At the WC level, rhombohedral ZnGeH6 (R-3, rhombohedral) shows a formation energy of 0.26 eV per atom.

According to PET-OMat-S (machine-learned potential), CdLa5S8 (I-4) has a formation energy of -1.94 eV per atom.

According to SevenNet-0 (machine-learned potential), cubic Cu3Mg (Pm-3m, cubic) has a formation energy of -0.04 eV per atom.

At the r2SCAN+rVV10 level, SnTe2 (R-3m) (at 2 GPa) shows an average DOS within approximately ±0.2 eV of the Fermi level of 0.360 states/eV per atom.

At the AM05 level, NiAs-type BaO (P63/mmc) (-3% biaxial strain in the (10-10) plane) shows an effective mass of electrons of 0.53 mₑ. In the lab, unstrained BaO (phase not stated) shows an electron mass of 0.86 m_e (500 to 700 K, polaron, Hall mobility).

At the BLYP level, Zr2TiCN2 (P3m1) (+1.2% shear strain between [0001] and [1-100]) shows a calculated VBM–CBM gap of 0.00 eV.

According to r2SCAN, tetragonal Mg2ScTiIr2Zn2 (P-4m2, tetragonal) (on the lattice of Mg2TiVIr2Zn2) has a calculated VBM–CBM gap of 0.00 eV.

According to PBEsol+DMFT, HfMn3Ga8 (P3m1) (at 3 GPa) has a largest local d moment surviving at long times in the paramagnet of 3.558 Bohr magnetons and a largest unscreened (instantaneous) d-shell local moment of 3.696 Bohr magnetons.

At the PBEsol level, orthorhombic Fe2CoCuB4 (Imm2, orthorhombic) (-0.8% uniaxial strain along [100]) shows a volume per atom of 7.8 A^3/atom.

According to PBEsol, tetragonal ScHfP (P4/nmm, tetragonal) has a lowest zone-center optical phonon frequency (negative if imaginary) of 113.8 cm⁻¹.

According to PBEsol, MoCoNi2Si5 (Imm2) has a volume per atom of 13.3 A^3/atom.

According to PBEsol, NiCo3B2 (Fmm2) has a formation energy of -0.30 eV per atom.

At the PET-OMat-S (machine-learned potential) level, B2 IrAl (Pm-3m, cubic) shows a B_0 of 229 GPa.

At the SevenNet-0 (machine-learned potential) level, GdNi4Ga2Al (R-3m) shows a lowest zone-center optical phonon frequency (negative if imaginary) of 71.23 cm⁻¹.

At the HSE06 level, monoclinic Mo5Ru3Ni2 (Cm, monoclinic) (at 2.5 GPa) shows an average DOS within approximately ±0.2 eV of the Fermi level of 0.642 states/eV per atom.

At the MACE-MPA-0 (machine-learned potential) level, monoclinic Zr2TiNbSi4 (Pm, monoclinic) shows a Hill-averaged shear modulus G_H of 99.01 GPa, a modulus of elasticity (Hill average) of 246.4 GPa, a Hill-averaged Poisson ratio of 0.244, a longitudinal wave speed c_L in a polycrystal of 7.291 km s⁻¹, a transverse acoustic velocity v_T in polycrystalline form of 4.242 km s⁻¹ and an elastic-constant Debye temperature T_D of 551.1 K.

At the r2SCAN+rVV10 level, C14H24Si2 (C2/m) (at 2 GPa) (remark: doubtful) shows a direction-averaged hole mass m_h (harmonic mean) of 2.097 mₑ.

According to r2SCAN, monoclinic Cd2Sn2PSb3 (C2, monoclinic) (+2.4% biaxial strain in the (001) plane, other dimensions held) has an energy relative to the unstrained structure of 11.23 meV per atom and a mean biaxial stress (tension positive) of 2.312 GPa.

At the PBEsol level, nickeline (nickel arsenide) (P6_3/mmc, hexagonal) (-1.5% biaxial strain in the (10-10) plane) (remark: without LO-TO splitting) shows a highest optical phonon frequency at Γ of 320 cm⁻¹.

At the r2SCAN+D3(BJ) level, rhombohedral Bi4Te3 (R-3m, rhombohedral) shows a volume per atom of 35.0 A^3/atom.

At the PBEsol level, orthorhombic MnCoGe shows an average DOS within approximately ±0.4 eV of the Fermi level of 0.617 states/eV per atom, a spin polarization near the Fermi level of -31.74 % and a maximum spin magnetic moment on a single atom of 2.968 Bohr magnetons. Measurements on it find an ordered moment of 3.54 μB (for Mn, 1.2 K, neutron powder diffraction).

According to PBEsol, rhombohedral PbAl2ZrO6 (R32, rhombohedral) has a volume per atom of 10.4 A^3/atom.

According to r2SCAN, Sc4SiGeTe2 (P2/m) has a volume per atom of 23.3 A^3/atom.

At the optPBE-vdW level, Fe3Co2Zn3 (R3m) (at 3 GPa) shows a magnetization M of 1.01 μB per atom.